Task: estimate the DFT (LDA) result for MgPbSSe (P-6m2, No. 187).
Answer: lowest zone-centre optic mode frequency (negative when imaginary) 39.05 cm-1

Q: What does DFT-HSE06 give for Ba2ZnO2BrCl (Cm, No. 8)?
A: The frequency of the highest optical mode at Γ in the computed cell is 694.4 cm-1 and the formation energy referenced to the C2/m phases of Ba2ZnO2Cl2 and Ba2ZnO2Br2 is 3.653 meV/atom.

Task: estimate the vdW-DF2 result for Zr2WMo3 (R-3m).
Answer: volume 20 Å³ per atom

Task: estimate the DFT (LDA) result for CsRb2TlCl4 (cesium rubidium thallium chloride) (I4/mmm, No. 139) (remark: doubtful: it includes the strain energy of another functional's geometry).
Answer: formation energy referenced to the I4/mmm phases of Rb3TlCl4 and Cs3TlCl4 -0.905 meV/atom

Q: What does DFT-HSE06 give for ScRu6P4 (P-6m2)?
A: The density of states within about 0.4 eV of the Fermi energy is 0.304 states/eV per atom.

Q: What does DFT-HSE06 give for Ag2Ga2GeO6 (C2/m, No. 12) (P = 12 GPa)?
A: The computed lowest direct band-gap energy E_dir is 2.737 eV.

Q: What does DFT-PBEsol give for TiNiCu (Cmcm)?
A: The density of states within about 0.2 eV of the Fermi energy is 0.928 states/eV per atom, the Hill shear modulus is 51.08 GPa, the VRH Young's modulus is 138.9 GPa, the Hill-averaged Poisson ratio is 0.359, the polycrystalline longitudinal elastic wave velocity v_l is 5.532 km/s and the transverse acoustic velocity v_T in polycrystalline form is 2.592 km/s.

Task: estimate the MACE-MPA-0 (machine-learned potential) result for Mg10GdY intermetallic (C2/m, No. 12).
Answer: transverse acoustic velocity v_T in polycrystalline form 2.646 km/s and Debye temperature Θ_D from the average sound velocity 301.5 K

Q: What does DFT-r2SCAN give for Pd2CuSn2 intermetallic (C2/m, No. 12)?
A: The density of states within about 0.4 eV of the Fermi energy is 0.275 states/eV per atom and the frequency of the highest optical mode at Γ in the computed cell is 185.4 cm-1.

Task: estimate the r²SCAN+D3(BJ)-ATM+SOC result for Cs2SnBr2Cl2I2 (Fmmm, No. 69).
Answer: computed electronic band gap 1.1 eV

Q: What does DFT-r2SCAN give for Mg4Zn2GeO8 (I4/mmm)?
A: The average electron effective mass is 0.31 m₀.

Task: estimate the DFT (LDA) result for Tl2ZnGeS4 (I-42m, No. 121).
Answer: ΔE_f -0.6 eV/atom

Q: What does DFT-PBEsol give for Sr4SbBiO (I4mm, No. 107)?
A: The elastic modulus C13 is 22.07 GPa, the elastic modulus C33 is 59.34 GPa, the elastic modulus C44 is 23.22 GPa, the Hill-averaged Poisson ratio is 0.228, the polycrystalline longitudinal elastic wave velocity v_l is 3.723 km/s and the transverse acoustic velocity v_T in polycrystalline form is 2.211 km/s.

Task: estimate the DFT-HSE06 result for K2Na2SeTe (P4mm, No. 99).
Answer: ΔE_f -1.2 eV/atom

Task: estimate the PET-OMat-S (machine-learned potential) result for MgZnP (magnesium zinc phosphide) (C2/m, No. 12) (remark: without LO-TO splitting).
Answer: highest-frequency Γ mode without LO–TO splitting 312 cm-1

Task: estimate the DFT-HSE06 result for B4PAsSb2 (Pmm2) (remark: without LO-TO splitting).
Answer: highest-frequency Γ mode without LO–TO splitting 727 cm-1

Q: What does DFT-PBEsol give for Fr3ScF6 (I4/m)?
A: The average ε_∞ is 2.523, the static refractive index n(0) averaged over directions is 1.588 and the Δn (n_e − n_o) is 0.012.

Task: estimate the DFT-PBEsol result for CoCuSn2 intermetallic (P-3m1, No. 164).
Answer: elastic modulus C13 81.83 GPa, elastic modulus C33 190.8 GPa, elastic modulus C44 70.51 GPa, unscreened plasma energy averaged over polarisation directions 5.863 eV, intraband plasma energy for polarisation parallel to the basal plane 6.542 eV and unscreened plasma frequency along c 4.184 eV

Task: estimate the DFT (LDA) result for H4NF (P63mc, No. 186) (P = 12 GPa).
Answer: volume 7 Å³ per atom
In experiments on H4NF (P63mc) at ambient pressure, the volume is 10.17 Å³/atom (diffraction).

Q: What does DFT-HSE06 give for Mg4RhPd intermetallic (P4/mmm, No. 123) (remark: without LO-TO splitting)?
A: The highest-frequency Γ mode without LO–TO splitting is 327 cm-1.

Task: estimate the DFT (LDA) result for L21 MnCo2Al (remark: without LO-TO splitting).
Answer: highest-frequency Γ mode without LO–TO splitting 366 cm-1

Q: What does MACE-MPA-0+D3(BJ) (machine-learned potential) give for Sr2AsPS6 (R3, No. 146)?
A: The lowest zone-centre optic mode frequency (negative when imaginary) is 47.91 cm-1.

Task: estimate the DFT-r2SCAN result for In4PAs2Sb (I-42m, No. 121) (remark: without LO-TO splitting).
Answer: highest-frequency Γ mode without LO–TO splitting 307 cm-1

Task: estimate the TPSS result for LiNaO (lithium sodium oxide) (P4/nmm, No. 129).
Answer: computed electronic band gap 2.2 eV

Q: What does DFT-HSE06 give for FeCu4S4 (iron copper sulfide) (I-42m, No. 121) (+3% strain applied along the [001] axis)?
A: The density of states within about 0.2 eV of the Fermi energy is 0.270 states/eV per atom, the spin polarization ratio near the Fermi energy is 91.62 %, the maximum local spin moment is 3.610 μB, the energy difference ΔE with respect to the unstrained lattice is 2.834 meV/atom and the σ (uniaxial, tension positive) is 1.760 GPa.

Task: estimate the MACE-MPA-0 (machine-learned potential) result for AlPOTe3 (P1).
Answer: K_0 19 GPa

Q: What does DFT-r2SCAN give for ScZn2BiO6 (scandium zinc bismuth oxide) (R3, No. 146)?
A: The static k value is 20.

Task: estimate the DFT (LDA) result for ZrRhPtPd intermetallic (Pmmm, No. 47).
Answer: density of states within about 0.2 eV of the Fermi energy 0.737 states/eV per atom and average v_F 3.461 10⁵ m/s

Q: What does DFT-HSE06 give for Ga7N2P4As (R3m, No. 160)?
A: The volume is 18 Å³ per atom.

Q: What does DFT (LDA) give for CdAlAsO (Pca21)?
A: The average electron effective mass is 0.10 m₀.

Task: estimate the DFT-PBEsol result for Zr5TiSn2 intermetallic (I4/mmm, No. 139) ([001], [110] shear strain component = +3%) (remark: without LO-TO splitting).
Answer: highest-frequency Γ mode without LO–TO splitting 213 cm-1

Task: estimate the DFT-PBEsol result for BaAgPO4 (I-4, No. 82) (remark: without LO-TO splitting).
Answer: highest-frequency Γ mode without LO–TO splitting 983 cm-1